DFT results

[r²SCAN] Sc2IrZn (Fm-3m): interband ε_2 at 0.5 eV = 43, interband ε_2 at 0.75 eV = 43, interband ε_2 at 1 eV = 27, interband ε_2 at 1.25 eV = 18, interband ε_2 at 1.5 eV = 12, interband ε_2 at 2 eV = 8.4
[r²SCAN] Ca3Ni4Ge4 (Immm): CIELAB lightness L* = 78, color coordinate a* = 3, color parameter b* = 7, chroma in the CIE L*a*b* colour space = 7
[r2SCAN shifted to the HSE06 gap] 19H-SiC (P3m1): refractive index in the long-wavelength limit = 2.50, high-frequency dielectric constant = 6.25, refractive index at a wavelength of 589 nm = 2.57, birefringence Δn at long wavelengths = 0.039, optical anisotropy Δn (589 nm) = 0.046, reciprocal dispersive power = 31 [observed: SiC (6-layer polytype, P63mc): size of the birefringence = 0.043 (at 589 nm, Thibault's sodium-light value); SiC (phase not stated): electronic permittivity = 6.52 (300 K); SiC (wurtzite, P63mc): refractive index = 2.648 (at 589.5 nm)]
[HSE] NaCa2TcN4 (Pmn2_1): theoretical bandgap = 3.20 eV